Calculations on a sheet of Ga2SeS [P3m1] (3 layers) with HSE06@PBE (remark: doubtful) yield an electron affinity of 3.44 eV.
Calculations on an Au_Zn center in ZnCl₂ [I-42d] (on 1 of 10 sublattice sites) with DFT-PBE yield a total spin magnetic moment of the cell of 1 μ_B and a maximum site-projected spin moment of 0.365 μ_B.
Calculations on GeHf₂SnSi₂N₈ [Pm] with DFT-PBE yield an enthalpy of formation of -0.84 eV/atom.
Calculations on a V_F (q = 0) center (site 1 of 4) in BaCuF₄ [Cmc2₁] (calculated in a cell of 24 atoms) with DFT-PBEsol yield a total spin magnetic moment of the cell of 1 μ_B and a maximum site-projected spin moment of 0.590 μ_B.
Calculations on CuInGe₂O₆ [R3] with DFT (r2SCAN) yield a mean atomic volume of 10.8 A^3/atom.
Calculations on NdMn6Si3Ge3 [P3m1] with DFT-PBE yield a density of states within about 0.4 eV of the Fermi energy of 1.082 states/eV per atom, a spin polarization P close to the Fermi level of 49.45 %, a maximum site-projected spin moment of 2.769 μ_B and an excess enthalpy over a mechanical mixture of P6/mmm NdMn₆Ge₆ and P6/mmm NdMn₆Si₆ of 19.34 meV atom⁻¹.
Calculations on MnCoSn₂O₆ [R3] with rSCAN (remark: not the ground state) yield a computed energy gap of 0.00 eV.
Calculations on a (010)-oriented Ba₂AlSb surface [Amm2] (7.9 Å thick layer) with DFT-PBE yield a γ_surf of 0.61 J/m^2.
With DFT (LDA), we obtain for a (001)-oriented rock-salt PbS surface (17.5 Å thick layer) an IP of 4.57 eV. As measured, PbS (Fm-3m) has an ionisation energy of 5 eV (photoemission threshold).
With DFT (r2SCAN), we obtain for CsKPO₃F [Pnma] a mean atomic volume of 18.3 A^3/atom.
With PBEsol+D3(BJ), we obtain for a (11-20)-oriented rhombohedral Bi surface [R-3m] (6.9 Å thick layer) an IP of 4.49 eV.
With r²SCAN+rVV10, we obtain for a neutral W vacancy (next to 2 Se, 4 Te and 2 W) in W2Mo2SeTe7 [Pm] (24-atom cell, from the pure elements) an E_form of 2.24 eV.
With DFT (LDA), we obtain for a sheet of alpha-GeSe [Pnma] (2-layer slab) a computed energy gap of 0.98 eV. Experiment gives GeSe (Pnma) a band gap of 1.26 eV (nanostructure, 4 layers, diffuse reflectance).
With DFT-PBE, we obtain for WRuO₄ [Cmmm] (remark: without LO-TO splitting) a highest phonon wavenumber at q = 0 (without LO–TO splitting) of 748 1/cm.
Calculations on a (010)-oriented Te₂GeO₆ surface [P2₁/c] (6.9 Å thick layer) with HSE06@PBE yield a computed smallest valence-to-conduction band gap at the same k-point of 3.769 eV.
With MACE-MPA-0 (machine-learned potential), we obtain for a (100)-oriented MnP-type ZrTe surface (3.7 Å thick layer) a γ_surf of 1.12 J/m^2.
With rev-vdW-DF2, we obtain for a V_W (q = 0) center (next to 8 W) in NbW₄ [I4/mmm] (calculated in a cell of 25 atoms) a density of states within about 0.4 eV of the Fermi energy of 0.592 states/eV per atom.
With HSE03, we obtain for an As_S center (site 1 of 2) in 4H-ZnS (on 1 of 16 sublattice sites) (remark: doubtful) a total spin magnetic moment of the cell of 0.000 μ_B and a maximum site-projected spin moment of 0.000 μ_B.
Calculations on a sheet of 1T-FeCl₂ [P-3m1] (3-layer slab) with rev-vdW-DF2 yield a cleavage energy Ecl of 0.25 J/m^2.
With DFT (r2SCAN), we obtain for Mg₄P₂Se [P4/mmm] a density of states within about 0.4 eV of the Fermi energy of 0.353 states/eV per atom.
With DFT-PBEsol, we obtain for Ta₂N₂SeS [P4mm] a bulk modulus B of 210 GPa.
With DFT-PBE, we obtain for a neutral Si-on-Ru antisite in RuPdSi4 [R-3m] (24-atom cell) a density of states within about 0.4 eV of the Fermi energy of 0.353 states/eV per atom.
Calculations on a (110)-oriented beta-SbO₂ surface [C2/c] (7.9 Å thick layer) with PBEsol+D3(BJ) yield a γ_surf of 1.55 J/m^2.
With HSE06@PBE, we obtain for a (11-20)-oriented LiZnSb surface [P6₃mc] (8.7 Å thick layer) an IP of 4.22 eV.
Calculations on a V_Ni (q = 0) center in NiHfO₃ [R-3] (relative to the pure elements, supercell of 40 atoms) with DFT-PBE yield an E_form of 2.02 eV.
Calculations on a (100)-oriented Sr₂ZrTiO₆ surface [I4/m] (8.4 Å thick layer) with DFT-PBEsol yield a computed smallest valence-to-conduction band gap at the same k-point of 2.949 eV.
Calculations on a (110)-oriented MnFeNi₂ surface [Pmmm] (8.0 Å thick layer) with DFT (LDA) (remark: not the ground state) yield a workfunction of 4.80 eV.
Calculations on a C_N center (site 2 of 2) in TaNbN [P31m] (on 1 of 9 sublattice sites) with DFT-PBE yield a ΔE_sub of 0.98 eV.
Calculations on a (100)-oriented CoFe surface [Cmmm] (8.3 Å thick layer) with DFT-PBEsol yield a magnetization M of 2.20 μB/atom.
With DFT-PBEsol, we obtain for a (110)-oriented FeCo₂Pt surface [Pmmm] (4.2 Å thick layer) a workfunction of 5.21 eV.
Calculations on a sheet of InSbSe₃ [R3m] (2-layer slab) with PBE+D3(BJ) (remark: doubtful) yield an electron affinity of 4.43 eV.
With SevenNet-l3i5 (machine-learned potential), we obtain for IrWO₅ [Amm2] a bulk modulus B of 192 GPa.